crystal, symmetry, system, lab value, method, remark, maximum site-projected spin moment [μB]
MnRbP, P4/nmm, -, "ordered moment 3.87 μB (powder, for Mn, 12.5 K, neutron diffraction)", r2SCAN, -, 2.312
FeRuSr2O6, C2/m, -, -, r2SCAN+rVV10, -, 3.993
double perovskite RuLa2NaO6, -, -, "ordered moment 1.87 μB (for Ru, at 4 K, by neutron diffraction, on a powder)", r2SCAN+D3(BJ)-ATM, not the ground state, 1.768
VCsS3, P-1, -, -, r2SCAN, -, 0.985
VMoW2Te8, P3m1, -, -, r2SCAN, -, 1.238
wolframite-type FeMoO4, P2/c, "(001) surface, 7.3 Å film", -, r2SCAN, -, 3.739
MoNa5NO4, Cmcm, "C-for-N substitution (CN), on 1 of 4 sublattice sites", -, PBEsol, "doubtful: differences from other cells or methods may come from unequal k-meshes, smearings or other settings", 0.361
AgCs4I3, Cmmm, "Zn-for-Ag substitution (ZnAg), on 1 of 4 sublattice sites", -, r2SCAN, doubtful: two programs disagree under PBEsol, 0.359
alpha-titanium(III) chloride, -, "ultrathin sheet, 1-layer-thick film", -, r2SCAN+rVV10, -, 0.895
MnNa2H6, Fm-3m, -, -, HSE06, -, 2.342
CuAgCo2 (100) surface, I4/mmm, 5.3 Å thick film, -, HSE06, "doubtful: the cells may be in different spin or electronic states, so their differences needn't come from the stated change", 2.292
Li2NiO2, P-3m1, "(0001) surface, 14.8 Å film", -, LDA (VWN), -, 1.510